Computed values

DFT (PBE) predicts that Ge3O8Zr [Pm, No. 6] has a calculated band gap of 2.85 eV.
DFT (PBEsol) predicts that CdH2O4Si [Pm, No. 6] has a mass per unit volume of 5.248 g/cc, a mean nearest-neighbor separation of 1.385 Å, a lattice parameter a of 4.504 Å, a length of lattice vector b of 2.884 Å, a lattice constant c of 5.035 Å and a cell angle beta (conventional cell) of 92.39 °.
DFT (PBE) predicts that FeSn2W [P21, No. 4] ((010) plane strained biaxially by +0.8%) has a calculated band gap of 0.00 eV.
rigid-ion Morse (force field) predicts that Mg2ScAl3O8 [R-3m] has a modulus of rigidity (Hill average) of 78.77 GPa, a Hill Young's modulus EH of 208.3 GPa, an elastic stiffness constant C11 of 307.3 GPa, an elastic stiffness constant C12 of 141.5 GPa, an elastic stiffness constant C13 of 122.0 GPa and an elastic stiffness constant C33 of 373.8 GPa.
DFT (PBE) predicts that CSi3 [R3m, No. 160] ([0001] axis strained uniaxially by -2%) has a cell volume per atom of 14.7 Å3/atom.
DFT (PBEsol) predicts that F8PdPt [C2, No. 5] ([100] axis strained uniaxially by +1%) (remark: doubtful: the k-points may have missed a band edge, or a crossing of bands) has an average electron effective mass of 3.52 m₀.
DFT (PBEsol) predicts that Hf2Ta3C5 [R-3m] has a DOS near EF (about ±0.2 eV) of 0.255 states/eV per atom.
GLLB-SC gives Cu2InO4Sc [P-3m1, No. 164] ([1-100] axis strained uniaxially by -2%) an average electron effective mass of 0.51 m₀.
DFT (PBEsol) gives Sc3GaC [Pm-3m] a cell volume per atom of 17.4 Å3/atom.
MACE-MPA-0 (machine-learned potential) gives Mg2CdZn3S6 [P3m1] an incompressibility of 60 GPa.
SevenNet-0 (machine-learned potential) predicts that ThSbS [P4/nmm] has an incompressibility of 87 GPa.
PET-OMAD-S (machine-learned potential) gives a two-dimensional structure of PtSe2Te2Ti (+4% uniaxial strain along the shortest lattice vector, other dimensions fixed) a strain energy Es of 9.067 meV per atom and a uniaxial stress (tension positive) of 1.984 N/m.
rigid-ion Morse (force field) predicts that Ba2CaTi3O9 [Cmm2] (remark: doubtful; without LO-TO splitting) has a highest optical phonon frequency at Γ of 734 1/cm.
As measured, GaN (F-43m) has a highest zone-centre phonon of 552 cm⁻¹. r2SCAN+rVV10 gives GaN [P-6m2, No. 187] (remark: without LO-TO splitting) a highest optical phonon frequency at Γ of 740 1/cm.
DFT (PBEsol) gives In3As2Sb [I-4m2] (remark: doubtful) a mass per unit volume of 5.623 g/cc.
SevenNet-0 (machine-learned potential) predicts that HgSeSnTe [Ima2, No. 46] has a ΔHf of -0.18 eV atom⁻¹.
DFT (PBEsol) gives Heusler AlFe2Mn [Fm-3m, No. 225] (remark: not the ground state) a ΔHf of -0.22 eV atom⁻¹.
In the lab, unstrained Cu2O (Pn-3m) shows a volume of 12.97 Å³/atom (diffraction). MACE-MPA-0+D3(BJ) (machine-learned potential) gives cuprite Cu2O ([111] axis strained uniaxially by -1.5%) a cell volume per atom of 12.8 Å3/atom.
As measured, Mg (hcp, P63/mmc) has a shear modulus of 16.5 GPa and a Young's modulus of 45 GPa (298 K). DFT (PBE) predicts that fcc Mg has a DOS near EF (about ±0.2 eV) of 0.475 states/eV per atom, an average Fermi velocity of 11.43 10⁵ m/s, a modulus of rigidity (Hill average) of 14.78 GPa, a Hill Young's modulus EH of 38.92 GPa, an elastic stiffness constant C11 of 45.40 GPa and an elastic stiffness constant C12 of 30.52 GPa.
r2SCAN meta-GGA predicts that AuTe2I [Pmma] (+2.4% biaxial strain in the (001) plane, other dimensions held) has a strain energy Es of 9.436 meV per atom and an average in-plane stress (σxx + σyy)/2 (tensile > 0) of 1.853 GPa.
Experiment gives AgBr (Fm-3m) a highest zone-centre phonon of 79 cm⁻¹ (290 K, far-infrared reflection). DFT (PBEsol) gives B3 AgBr (remark: without LO-TO splitting) a highest optical phonon frequency at Γ of 115 1/cm.
PBE+D3(BJ) predicts that Al4SSe3 [P3m1, No. 156] has a ΔHf of -0.71 eV atom⁻¹.
rigid-ion Morse (force field) predicts that O6Si2Ti [C2, No. 5] ((001) plane strained biaxially by -1.5%) has a cell volume per atom of 14.0 Å3/atom.
DFT-LDA predicts that AlGaP2 [R3m, No. 160] ((0001) plane strained biaxially by +3.6%) has a cell volume per atom of 21.0 Å3/atom.
r2SCAN meta-GGA predicts that B2 TiZn has a cell volume per atom of 15.2 Å3/atom.
DFT (PBEsol) gives Si3CGe2 [Cm] a ΔHf of 0.23 eV atom⁻¹.
PBE+D3(BJ) predicts that GeLi4MgO4 [C2/m, No. 12] (remark: doubtful: it includes the strain energy of another functional's geometry) has a ΔHf of -1.76 eV atom⁻¹.
DFT-LDA gives AuCrTe2 [P-3m1, No. 164] a DOS near EF (about ±0.4 eV) of 0.458 states/eV per atom and a maximum local spin moment of 3.172 μB.
r2SCAN meta-GGA predicts that HgZnS2 [P3m1] has a calculated direct band gap of 0.382 eV.
In the lab, unstrained Br3Cr (BiI3 type, R-3) shows a saturation moment per atom of 0.75 μB (saturation magnetization, easy axis c). WC predicts that rhombohedral Br3Cr ([1-100] axis strained uniaxially by -1%) has a magnetic moment per atom of 0.75 Bohr magnetons per atom.
r2SCAN meta-GGA gives ScTiN2 [P3m1] a DOS near EF (about ±0.4 eV) of 0.263 states/eV per atom.
DFT (PBE) gives CGePbSn [P3m1, No. 156] (remark: without LO-TO splitting) a highest optical phonon frequency at Γ of 561 1/cm.